First-principles data

tetragonal FePtPd₂Ni₄ (space group P4mm) / PET-OMat-S (machine-learned potential) / elastic constant C44 104.5 GPa / Poisson's ratio (Hill average) 0.305 / longitudinal speed of sound in a polycrystal 4.897 km/s / transverse speed of sound in a polycrystal 2.595 km/s / elastic Debye temperature 369.5 K
rhombohedral YAlO₃ (space group R-3c) / MACE-MPA-0+D3(BJ) (machine-learned potential) (remark: doubtful: the cell is unstable against strain in DFT) / elastic constant C44 121.8 GPa
rock-salt LaTe / DFT (r2SCAN) / elastic constant C44 9.44 GPa / Poisson's ratio (Hill average) 0.325
rock-salt TiN (space group Fm-3m) / DFT-PBE / elastic constant C44 162.1 GPa [observed: C44 163 GPa (cubic)]
tetragonal ordered Sr₀.₅Ca₀.₅S (space group P4/mmm) / PET-OMat-S (machine-learned potential) / elastic constant C44 29.07 GPa / Poisson's ratio (Hill average) 0.216 / longitudinal speed of sound in a polycrystal 5.596 km/s / transverse speed of sound in a polycrystal 3.368 km/s / elastic Debye temperature 375.7 K
trigonal Pb₂GeSe₃ (space group P-3m1) / MACE-MPA-0 (machine-learned potential) / elastic constant C44 36.39 GPa / Poisson's ratio (Hill average) 0.294 / longitudinal speed of sound in a polycrystal 3.317 km/s / transverse speed of sound in a polycrystal 1.793 km/s / elastic Debye temperature 197.3 K
NiAgPt2 (space group P4/mmm) / MACE-MPA-0 (machine-learned potential) / elastic constant C44 72.46 GPa / Poisson's ratio (Hill average) 0.343 / longitudinal speed of sound in a polycrystal 4.058 km/s / transverse speed of sound in a polycrystal 1.986 km/s / elastic Debye temperature 269.5 K
trigonal SrMgCuBi₂ (space group P3m1) / MACE-MPA-0 (machine-learned potential) / elastic constant C44 3.93 GPa / Poisson's ratio (Hill average) 0.425 / longitudinal speed of sound in a polycrystal 2.699 km/s / transverse speed of sound in a polycrystal 0.973 km/s / elastic Debye temperature 105.8 K
tetragonal RuCo₂MnNi₄ (space group P-4m2) / PET-OMat-S (machine-learned potential) / elastic constant C44 123.5 GPa / Poisson's ratio (Hill average) 0.287 / longitudinal speed of sound in a polycrystal 5.513 km/s / transverse speed of sound in a polycrystal 3.012 km/s / elastic Debye temperature 442.9 K
tetragonal GaBP₂ (space group P-4m2) / SevenNet-l3i5 (machine-learned potential) / elastic constant C44 59.81 GPa / Poisson's ratio (Hill average) 0.310 / Vickers hardness (empirical estimate) 8.414 GPa / longitudinal speed of sound in a polycrystal 7.228 km/s / transverse speed of sound in a polycrystal 3.795 km/s / elastic Debye temperature 509.1 K
Pt / DFT-PBEsol / elastic constant C44 77.91 GPa / Poisson's ratio (Hill average) 0.395 / longitudinal speed of sound in a polycrystal 4.180 km/s / transverse speed of sound in a polycrystal 1.742 km/s / elastic Debye temperature 237.8 K [observed: C44 76.5 GPa (fcc), Poisson's ratio 0.39, longitudinal speed of sound 4.08 km/s (polycrystal), transverse speed of sound 1730 m/s (293 K), Debye temperature 240 K (low-temperature value)]
rhombohedral MnFe₂PdNi₁₂ (space group R-3m) / PET-OMat-S (machine-learned potential) / elastic constant C44 75.34 GPa
Mo / r2SCAN+rVV10 / elastic constant C44 111.0 GPa / Poisson's ratio (Hill average) 0.295 / longitudinal speed of sound in a polycrystal 6.658 km/s / transverse speed of sound in a polycrystal 3.588 km/s / elastic Debye temperature 477.0 K [observed: C44 110 GPa (single crystal, 293 K, ultrasonic), Poisson's ratio 0.3 (bcc, 298 K), longitudinal speed of sound 6.48 km/s, transverse speed of sound 3.48 km/s, Debye temperature 450 K (compiled low-temperature limit)]
Cu (space group Fm-3m) / DFT-PBE / elastic constant C44 78.35 GPa / Poisson's ratio (Hill average) 0.339 / longitudinal speed of sound in a polycrystal 4.843 km/s / transverse speed of sound in a polycrystal 2.393 km/s / elastic Debye temperature 349.4 K [observed: C44 75.4 GPa (at room temperature, by averaging published measurements, on single crystals), Poisson's ratio 0.343 (A1 (fcc)), longitudinal speed of sound 5.01 km/s (298 K), transverse speed of sound 2320 m/s, or 2.32 km/s (A1 (fcc)), Debye temperature 330 K (single crystal, from elastic constants, from literature single-crystal elastic constants)]
tetragonal FeCr₂CSn (space group P4/mmm) / MACE-MPA-0 (machine-learned potential) / elastic constant C44 84.96 GPa
rhombohedral Y₂InAl₂N₅ (space group R3m) / MACE-MPA-0+D3(BJ) (machine-learned potential) / elastic constant C44 100.3 GPa / Poisson's ratio (Hill average) 0.316 / longitudinal speed of sound in a polycrystal 7.075 km/s / transverse speed of sound in a polycrystal 3.672 km/s / elastic Debye temperature 540.4 K
HfMo2N3 (space group P-6m2) / PET-MAD-S 1.6 (machine-learned potential) / elastic constant C44 223.4 GPa / Poisson's ratio (Hill average) 0.258 / longitudinal speed of sound in a polycrystal 6.910 km/s / transverse speed of sound in a polycrystal 3.949 km/s / elastic Debye temperature 594.1 K
tetragonal NbMoCr₂N₂ (space group P4mm) / PET-OMat-S (machine-learned potential) / elastic constant C44 106.2 GPa / Poisson's ratio (Hill average) 0.295 / longitudinal speed of sound in a polycrystal 7.673 km/s / transverse speed of sound in a polycrystal 4.135 km/s / elastic Debye temperature 618.1 K
hexagonal NiCuAl₂ (space group P-6m2) / PET-OMat-S (machine-learned potential) / elastic constant C44 87.21 GPa / Poisson's ratio (Hill average) 0.267 / longitudinal speed of sound in a polycrystal 6.160 km/s / transverse speed of sound in a polycrystal 3.474 km/s / elastic Debye temperature 489.2 K
trigonal Ni₅Te₈ (space group P-3m1) / PET-OMat-S (machine-learned potential) / elastic constant C44 27.32 GPa
L12 NbRu₃ / DFT-PBE / elastic constant C44 168.0 GPa / Poisson's ratio (Hill average) 0.292 / longitudinal speed of sound in a polycrystal 6.328 km/s / transverse speed of sound in a polycrystal 3.427 km/s / elastic Debye temperature 462.4 K
hexagonal AgCuAl₂ (space group P-6m2) / EAM (force field) (remark: doubtful: it relaxed to a cell whose proportions differ from the given one's by over 8%) / elastic constant C44 21.40 GPa / Poisson's ratio (Hill average) 0.371 / longitudinal speed of sound in a polycrystal 4.869 km/s / transverse speed of sound in a polycrystal 2.206 km/s / elastic Debye temperature 296.3 K